First-principles data

formula, symmetry, system, method, remark, result, measured
Sn2Si3Ge5, R3m, -, PET-OMAD-S (machine-learned potential), -, volume 24.0 Å³ per atom, -
rhombohedral Mn₂AsBr, "R3m, rhombohedral", -, rev-vdW-DF2, -, volume 21.3 Å³ per atom, -
rock salt ZnO, "Fm3̄m, cubic", (110)-plane biaxial strain: -1%, GW (G0W0 from PBE), -, calculated minimum direct band gap 2.969 eV, unstrained ZnO (P63mc): band gap 3.2 eV (300 K)
rhombohedral CdHgSeTe, "R3m, rhombohedral", +1% [0001] uniaxial strain, DFT-PBEsol, -, volume 31.6 Å³ per atom, -
Zn5HgS6, P3m1, -, DFT (LDA), -, B_0 81 GPa, -
GeSi2O6, C222, -, HSE06@PBE, -, calculated energy band gap 6.36 eV, -
hexagonal ZrTiCrC, "P6̄m2, hexagonal", -, PET-OMat-S (machine-learned potential), without LO-TO splitting, highest phonon wavenumber at q = 0 (without LO–TO splitting) 542 cm-1, -
monoclinic Ti₂TaVGe₂Si₆, "C2, monoclinic", -3% [010] uniaxial strain, DFT-PBEsol, -, longest Si–X distance (X = first-shell neighbor) 3.238 Å; average strain perpendicular to the loading direction 0.309 %, -
tetragonal CaMnBi₂, "P4/nmm, tetragonal", "+3.6% biaxial strain parallel to (100), zero out-of-plane strain", MACE-MPA-0 (machine-learned potential), -, strain-induced change in total energy 18.00 meV per atom; ⟨σ_∥⟩ (tension positive) 2.596 GPa, -
rhombohedral SnIn₂Se₂Te₂, "R3m, rhombohedral", -, rev-vdW-DF2, -, volume 28.5 Å³ per atom, -
monoclinic InAlPAs, "Cc, monoclinic", -, DFT-PBEsol, -, volume 24.0 Å³ per atom, -
antifluorite Li₂Se, "Fm3̄m, cubic", -, PET-MAD-S 1.6 (machine-learned potential), -, lowest zone-center optical phonon frequency (negative if imaginary) 279.6 cm-1, -
monoclinic KAg₃Se₂, "C2/m, monoclinic", "+3% biaxial strain parallel to (010), zero out-of-plane strain", PET-OMAD-S (machine-learned potential), -, strain-induced change in total energy 8.453 meV per atom; ⟨σ_∥⟩ (tension positive) 1.788 GPa, -
CdPbSTe, R3m, on the lattice of CdSnSTe, DFT-HSE06, -, calculated minimum direct band gap 1.484 eV, -
MnTe, P63/mmc, -, PBEsol+SOC, -, average Fermi velocity 2.955 10⁵ m/s; largest local magnetic moment (spin contribution) 3.700 μ_B, "ordered moment 4.62 μB (for Mn, at 2 K, by neutron diffraction, on a single crystal)"
trigonal WMoS₃Se, "P3m1, trigonal", (0001)-plane biaxial strain: +1%, GFN1-xTB (tight binding), -, volume 18.0 Å³ per atom, -
hexagonal ScGa₃N₄, "P6̄m2, hexagonal", -, DFT-PBE, -, calculated minimum direct band gap 0.845 eV, -
GeBi₂Te₄, -, "atomically thin sheet, in-plane ε_xx = ε_yy = +3%", optB88-vdW, doubtful: the gap is so narrow that the bands may be crossed or inverted, calculated energy band gap 0.04 eV, -
hexagonal NbWS₂Se₂, "P6̄m2, hexagonal", at 1.5 GPa, PBE+D3(BJ), -, dilatation ΔV/V -2.639 %, -
orthorhombic ZrTiH₂, "Pmmm, orthorhombic", "+2% biaxial strain parallel to (010), zero out-of-plane strain", PET-OMAD-S (machine-learned potential), -, strain-induced change in total energy 6.686 meV per atom; ⟨σ_∥⟩ (tension positive) 4.652 GPa, -
D022 NbPd₃, -, -, DFT (LDA), -, D(E) averaged from about 0.2 eV below to about 0.2 eV above E_F 0.461 states/eV per atom; average Fermi velocity 4.679 10⁵ m/s, -
Ge₂BiSb₃Te₈, -, atomically thin sheet, PBE0@PBE, -, calculated energy band gap 1.28 eV, -
orthorhombic ScB₇N₈, "Imm2, orthorhombic", -, vdW-DF, doubtful: it includes the strain energy of another functional's geometry, formation energy -0.89 eV atom⁻¹, -
cubic BaWO₃, "Pm3̄m, cubic", -, MS2, -, calculated energy band gap 0.00 eV, -